Computed values

formula & space group & system & lab value & theory & remark & result \\
\hline
NaLi$_2$TlCl$_6$ & C2/m, No. 12 & - & - & r2SCAN+rVV10 & without LO-TO splitting & highest zone-center phonon 314 cm⁻¹ \\
InTeI & P3m1 & - & InTeI (monoclinic, P21/c): density 5.07 g/cm³ (experimental density, not X-ray) & r2SCAN+rVV10 & - & density 5.16 g/cm³; energy above competing phases 23 meV/atom; cohesive energy 2.71 eV/atom \\
ScRhH & Pmma, No. 51 & - & - & r2SCAN & - & density 6.87 g/cm³; energy above competing phases 25 meV/atom; cohesive energy 4.74 eV/atom; states at Fermi level 0.36 per eV per atom \\
HfGeSe & P4/nmm, No. 129 & wavelength: 633, thickness: 10 & - & r2SCAN, for the best-conducting or the mean polarisation & - & energy of the lowest plasmon for the best-conducting or the mean polarisation 20.33 eV \\
ScHfOs$_2$ & Fm$\bar{3}$m, No. 225 & - & - & r2SCAN & - & density 15.02 g/cm³; energy above competing phases 11 meV/atom; cohesive energy 7.27 eV/atom; states at Fermi level 0.58 per eV per atom \\
La$_2$Ir$_3$Ga & R$\bar{3}$m, No. 166 & - & - & r2SCAN & - & volume 19 Å³ per atom \\
Li$_2$IrF & P6$_3$/mmc, No. 194 & - & - & r2SCAN, from the optical spectrum & - & plasma energy of the free electrons 5.71 eV \\
NaGeCl3 & R3c & - & - & r2SCAN+rVV10 & - & volume 26 Å³ per atom \\
ordered GaSe$_{0.75}$S$_{0.25}$ & Pm, No. 6 & - & - & r2SCAN with independent particles and vdW-DF-cx's gap & - & electronic permittivity by independent particles 8.25; spread of the onset of absorption between polarisations 1.10 eV \\
AcNbO$_4$ & I4$_1$/a, No. 88 & temperature: 600 & - & Boltzmann equation in PET-MAD (on a structure that the potential relaxed and DFT didn't) & - & free path beyond which half of the heat is carried at 600 K by the Boltzmann equation in a learned potential 7.7 nm \\
ZnC$_2$H$_5$Cl & Pmn2$_1$, No. 31 & - & - & r2SCAN+rVV10 & - & magnetic moment 0.0 μB per atom \\
Rb$_2$SBr$_6$ & Fm$\bar{3}$m, No. 225 & - & - & derived from G0W0 from r2SCAN (with r2SCAN's spin-orbit coupling added) & - & computed mismatch between 1.7 eV and the gap by G0W0 with spin-orbit coupling 0.91 eV \\
ScCl2F & Immm & - & - & r2SCAN+rVV10 & - & volume 22 Å³ per atom \\
Ca$_2$MgMoO$_6$ & P2$_1$/c, No. 14 & - & - & r2SCAN+U & - & magnetic moment 0.0 μB per atom \\
In$_6$MoO$_{12}$ & R$\bar{3}$, No. 148 & - & - & HSE06 & - & computed least direct gap 3.72 eV \\
SnI$_2$ & Pmma, No. 51 & - & SnI2 (C2/m): density 5.29 g/cm³ & optB86b-vdW & - & density 5.02 g/cm³; energy above competing phases 20 meV/atom \\
tetragonal SrSnO3 & I4/mcm & window: 50 200 & - & r2SCAN & - & highest vibration at Γ, without the longitudinal shift 772 cm⁻¹ \\
K$_2$HCl & P4/mmm, No. 123 & - & - & r2SCAN+rVV10 & - & volume 28 Å³ per atom \\
LiGaSi$_2$O$_6$ & C2/c, No. 15 & - & - & HSE06 & - & formation energy -2.6 eV per atom \\
La3Ge2BrCl2 & C2/m & no spin & - & r2SCAN+rVV10 & - & density 5.20 g/cm³; cohesive energy 4.94 eV/atom; states at Fermi level 0.304 per eV per atom \\
NaTe & P6$_3$/mmc, No. 194 & - & - & r2SCAN+rVV10, from the optical spectrum & - & plasma energy of the free electrons 5.33 eV \\
Ba$_2$RhPdI & P$\bar{6}$m2, No. 187 & - & - & r2SCAN+rVV10 & - & magnetic moment 0.0 μB per atom \\
YCuS$_2$ & Pnma, No. 62 & - & volume 21.06 Å³/atom (diffraction) & r2SCAN+rVV10 & - & volume 20 Å³ per atom \\
TbPd2P2 & P4/nmm & - & - & r2SCAN & - & volume 17 Å³ per atom \\